{"compound": "Ga5Al3As2Sb6", "space_group": "Pm", "method": "PET-OMat-S+D3(BJ) (machine-learned potential)", "shear modulus (Hill average) [GPa]": 29.62, "Young's modulus (Hill average) [GPa]": 75.21}
{"compound": "MgSiN2", "space_group": "P3m1", "method": "GGA-PBE", "shear modulus (Hill average) [GPa]": 82.14, "Young's modulus (Hill average) [GPa]": 208.3, "elastic constant C11 [GPa]": 285.2, "elastic constant C12 [GPa]": 103.7, "elastic constant C13 [GPa]": 64.44, "measured": "MgSiN2 (Pna21): shear modulus 113 GPa (powder), Young's modulus 281 GPa (powder)"}
{"compound": "ordered GeS0.75Te0.25", "space_group": "R-3m", "method": "PET-OMAD-S (machine-learned potential)", "shear modulus (Hill average) [GPa]": 35.41, "Young's modulus (Hill average) [GPa]": 89.92, "elastic constant C11 [GPa]": 109.8, "elastic constant C12 [GPa]": 34.06, "elastic constant C13 [GPa]": 51.89, "elastic constant C33 [GPa]": 90.02}
{"compound": "CaZn2PBi", "space_group": "Pmmm", "method": "PET-MAD-S 1.6 (machine-learned potential)", "shear modulus (Hill average) [GPa]": 28.16, "Young's modulus (Hill average) [GPa]": 71.90, "Poisson's ratio (Hill average)": 0.277, "longitudinal speed of sound in a polycrystal [km/s]": 3.952, "transverse speed of sound in a polycrystal [km/s]": 2.196, "elastic Debye temperature [K]": 254.7}
{"compound": "HfNb3C2N2", "space_group": "P-6m2", "system": "lattice parameters set to TiNb3C2N2 values", "method": "MACE-MPA-0 (machine-learned potential)", "shear modulus (Hill average) [GPa]": 158.6, "Young's modulus (Hill average) [GPa]": 419.8, "elastic constant C11 [GPa]": 633.2, "elastic constant C12 [GPa]": 300.8, "elastic constant C13 [GPa]": 297.7, "elastic constant C33 [GPa]": 521.8}
{"compound": "ZrP2S6", "space_group": "Fdd2", "method": "PET-MAD-S 1.6 (machine-learned potential)", "shear modulus (Hill average) [GPa]": 4.75, "Young's modulus (Hill average) [GPa]": 12.50, "Poisson's ratio (Hill average)": 0.316, "longitudinal speed of sound in a polycrystal [km/s]": 2.785, "transverse speed of sound in a polycrystal [km/s]": 1.444, "elastic Debye temperature [K]": 158.5}
{"compound": "In4N3P", "space_group": "P-43m", "method": "PET-OMAD-S (machine-learned potential)", "shear modulus (Hill average) [GPa]": 39.02, "Young's modulus (Hill average) [GPa]": 104.4, "elastic constant C11 [GPa]": 141.9, "elastic constant C12 [GPa]": 90.11, "elastic constant C44 [GPa]": 51.35, "Poisson's ratio (Hill average)": 0.338}
{"compound": "CrNbO4", "space_group": "Cmmm", "method": "MACE-MPA-0 (machine-learned potential)", "shear modulus (Hill average) [GPa]": 90.37, "Young's modulus (Hill average) [GPa]": 237.1, "Poisson's ratio (Hill average)": 0.312, "longitudinal speed of sound in a polycrystal [km/s]": 8.057, "transverse speed of sound in a polycrystal [km/s]": 4.211, "elastic Debye temperature [K]": 624.2, "measured": "CrNbO4 (alloy, P42/mnm): shear modulus 100 GPa, Young's modulus 253 GPa"}
{"compound": "In2GaN3", "space_group": "P3m1", "method": "PET-MAD-S 1.6 (machine-learned potential)", "shear modulus (Hill average) [GPa]": 64.06, "Young's modulus (Hill average) [GPa]": 168.2, "elastic constant C11 [GPa]": 249.5, "elastic constant C12 [GPa]": 102.0, "elastic constant C13 [GPa]": 85.03, "elastic constant C33 [GPa]": 304.3}
{"compound": "Cd4P2Se", "space_group": "P-6m2", "method": "PET-OMAD-S (machine-learned potential)", "shear modulus (Hill average) [GPa]": 10.54, "Young's modulus (Hill average) [GPa]": 29.40, "elastic constant C11 [GPa]": 88.70, "elastic constant C12 [GPa]": 52.97, "elastic constant C13 [GPa]": 21.51, "elastic constant C33 [GPa]": 64.37}
{"compound": "ordered Ta0.6Nb0.4P", "space_group": "Cm", "method": "MACE-MPA-0 (machine-learned potential)", "shear modulus (Hill average) [GPa]": 111.6, "Young's modulus (Hill average) [GPa]": 280.0, "Poisson's ratio (Hill average)": 0.254, "longitudinal speed of sound in a polycrystal [km/s]": 5.978, "transverse speed of sound in a polycrystal [km/s]": 3.432, "elastic Debye temperature [K]": 455.4}
{"compound": "spinel MnNi2O4", "method": "SevenNet-l3i5 (machine-learned potential)", "remark": "not the ground state", "shear modulus (Hill average) [GPa]": 43.23, "Young's modulus (Hill average) [GPa]": 118.3, "elastic constant C11 [GPa]": 194.0, "elastic constant C12 [GPa]": 127.2, "elastic constant C44 [GPa]": 51.38, "Poisson's ratio (Hill average)": 0.368}
{"compound": "Cd6HgSeTe6", "space_group": "Cm", "method": "Stillinger-Weber (force field)", "shear modulus (Hill average) [GPa]": 20.20, "Young's modulus (Hill average) [GPa]": 52.55, "Poisson's ratio (Hill average)": 0.301, "longitudinal speed of sound in a polycrystal [km/s]": 3.386, "transverse speed of sound in a polycrystal [km/s]": 1.807, "elastic Debye temperature [K]": 187.4}
{"compound": "2H-SiC", "space_group": "P63mc", "method": "GGA-PBEsol", "shear modulus (Hill average) [GPa]": 184.7, "Young's modulus (Hill average) [GPa]": 434.0, "elastic constant C11 [GPa]": 503.8, "elastic constant C12 [GPa]": 110.7, "elastic constant C13 [GPa]": 57.18, "measured": "SiC (4H, P63mc): Young's modulus 480 GPa (single crystal, 298 K, p-type layer, doubly-clamped beams, resonant beam frequency); SiC (phase not stated): shear modulus 170 GPa (polycrystal, 298 K)"}
{"compound": "HfSn2SiO8", "space_group": "P2/m", "method": "SevenNet-l3i5 (machine-learned potential)", "shear modulus (Hill average) [GPa]": 100.5, "Young's modulus (Hill average) [GPa]": 259.5}
{"compound": "In2AlP2As", "space_group": "P3m1", "method": "GFN1-xTB (tight binding)", "shear modulus (Hill average) [GPa]": 21.12, "Young's modulus (Hill average) [GPa]": 57.12, "elastic constant C11 [GPa]": 99.66, "elastic constant C12 [GPa]": 54.46, "elastic constant C13 [GPa]": 43.92, "elastic constant C33 [GPa]": 96.93}